First-principles data

formula	symmetry	case	theory	remark	result	expt.
ZnGa2O4 spinel	-	uniaxial strain ε = +3.6% along [111]	AM05	-	theoretical band gap 2.25 eV	-
Pt2Al3	P-3m1	at 5 GPa	DFT-r2SCAN	-	a 4.169 Å; unit-cell parameter c 5.144 Å; density 10.10 g/cm3; average nearest-neighbor distance 2.488 Å; shortest bond length from Al to its first coordination sphere 2.471 Å; maximum distance from Al to its first-shell neighbors 3.017 Å	Pt2Al3 (Ni2Al3 type, P-3m1) at ambient pressure: a = 4.207, c = 5.173 Å (powder XRD with LaB6 standard); Pt2Al3 (phase not stated) at ambient pressure: density 9.862 g/cm³ (phase stable below 1794 K, X-ray)
CdS	P6_3mc, #186	in the unit cell of CdSe	DFT-PBEsol	without LO-TO splitting	highest phonon wavenumber at q = 0 (without LO–TO splitting) 245 cm⁻¹	CdS (F-43m): highest zone-centre phonon 246 cm⁻¹ (film, 4.1 nm, 100 K, in situ resonant Raman)
Co3NiCu3In	P-6m2, #187	-	PET-OMat-S (machine-learned potential)	-	Hill shear modulus 50.28 GPa; Hill-averaged Young's modulus 135.3 GPa; single-crystal elastic constant C11 218.5 GPa; single-crystal elastic constant C12 126.2 GPa; single-crystal elastic constant C13 93.21 GPa; single-crystal elastic constant C33 249.1 GPa	-
LaYAl2O6	I-42m, #121	uniaxially strained by +2.4% along [110], zero transverse strain	SevenNet-0 (machine-learned potential)	-	strain energy 5.179 meV atom⁻¹; uniaxial stress σ (positive in tension) 6.229 GPa	-
SnSi3Ge4	I-42m, #121	under +1.2% shear between [001] and [110]	DFT-PBEsol	-	strain energy 0.619 meV atom⁻¹; shear stress 0.724 GPa	-
Ti7C3N4	R3m	-0.75% biaxial strain in the (11-20) plane	DFT-PBEsol	-	cell volume per atom 9.4 A^3/atom	-
MgGeN2	P3m1, #156	-	PET-OMat-S (machine-learned potential)	without LO-TO splitting	highest phonon wavenumber at q = 0 (without LO–TO splitting) 787 cm⁻¹	-
In6P5As	C222, #21	biaxially strained by +2.4% in the (001) plane, cell otherwise fixed	DFT-r2SCAN	-	conduction-band effective mass 0.04 m_e	-
WCrSb2	P-6m2	-	rSCAN	not the ground state; doubtful: it relaxed to a cell whose proportions differ from the given one's by over 8%	E_f 0.41 eV/atom	-
ZrS2	-	sheet, under an in-plane biaxial strain of -1.5%	DFT-PBE	-	ionization potential (IP) 6.87 eV	-
BiTaO4	Cmmm, #65	in the unit cell of BiVO4	DFT-PBEsol	-	average nearest-neighbor distance 1.985 Å; Ta-site bond length averaged over the 6 nearest neighbours 1.965 Å	-
Te2PbO6	P2_1/c, #14	-	PW91	-	theoretical direct band gap 1.879 eV	-
In2Ga2Se3Te	P3m1, #156	-	PET-OMat-S+D3(BJ) (machine-learned potential)	-	Hill shear modulus 14.60 GPa; Hill-averaged Young's modulus 37.38 GPa; single-crystal elastic constant C11 64.20 GPa; single-crystal elastic constant C12 22.72 GPa; single-crystal elastic constant C13 13.37 GPa; single-crystal elastic constant C33 38.47 GPa	-
fluorite ThO2	-	-	DFT-PBEsol	-	cell volume per atom 14.3 A^3/atom	volume 14.57 Å³/atom (diffraction)
Hf2TiN3	C2/m, #12	uniaxial strain ε = +3.6% along [001]	DFT-PBE	-	cell volume per atom 11.3 A^3/atom	-
Cd2SeTe	R3m, #160	-	AM05	-	lowest zone-center optical phonon frequency (negative if imaginary) 29.13 cm⁻¹	-
face-centered cubic Pt	-	-	LDA+SOC	-	electronic density of states near the Fermi level (within about 0.2 eV) 1.533 states/eV per atom; mean carrier speed at the Fermi energy 4.228 10⁵ m/s	-
B2 TiRu	-	biaxially strained by +1.6% in the (110) plane, cell otherwise fixed	DFT-PBEsol	-	average nearest-neighbor distance 2.652 Å; shortest bond length from Ti to its first coordination sphere 2.652 Å; maximum distance from Ti to its first-shell neighbors 2.680 Å	-
Sr2LaTaO6	Pmm2, #25	-	DFT-PBEsol	-	conduction-band effective mass 0.51 m_e	-
BaCaTi2O6	Amm2, #38	-	RPBE	-	conduction-band effective mass 0.97 m_e	-
Pb3HgSeTe3	R3m, #160	-	DFT-PBEsol	-	E_f -0.15 eV/atom	-
BaSrTi2O6	Pmm2, #25	3 GPa	PET-OMAD-S+D3(BJ) (machine-learned potential)	-	cell volume per atom 11.7 A^3/atom	-
CuGeAs	F-43m, #216	-	DFT (LDA)	-	cell volume per atom 16.8 A^3/atom	-
Ba2CaOsO6	Fm-3m, #225	(111)-plane biaxial strain: -1%	PET-OMat-S (machine-learned potential)	not the ground state	cell volume per atom 15.0 A^3/atom	unstrained Ba2CaOsO6 (Fm-3m): volume 14.60 Å³/atom (diffraction)
ZrW2MoN4	P2/m, #10	uniaxial strain ε = -0.8% along [100]	DFT-PBE	doubtful: the k-mesh, or the interpolation on it, may be too coarse	electronic density of states near the Fermi level (within about 0.2 eV) 0.407 states/eV per atom	-
LaSbSc2O6	R32, #155	-	mBJ	-	hole effective mass (harmonic mean over directions) 1.624 m_e	-
AlSn	P-6m2, #187	-	SevenNet-0 (machine-learned potential)	-	E_f 0.17 eV/atom	-
Ti3TaNb4Ru8	P4mm	at 4 GPa	PBE+SOC	-	electronic density of states near the Fermi level (within about 0.4 eV) 0.769 states/eV per atom	-
CuSbBr4	P2/m, #10	1 GPa	DFT (LDA)	-	a 6.092 Å; lattice parameter b 3.822 Å; unit-cell parameter c 6.562 Å; density 5.494 g/cm3; average nearest-neighbor distance 2.589 Å	-
InGa3Al2N6	P3m1, #156	-	DFT-PBE	-	hole effective mass (harmonic mean over directions) 0.700 m_e	-
Zr8Mo4CN3	P-3m1, #164	8 GPa	DFT-r2SCAN	-	cell volume per atom 15.4 A^3/atom	-